3R-tantalum disulfide, nanosheet, thickness of 3 layers / WC / electron work function 6.02 eV [observed: TaS2 (P63/mmc): work function 5.6 eV]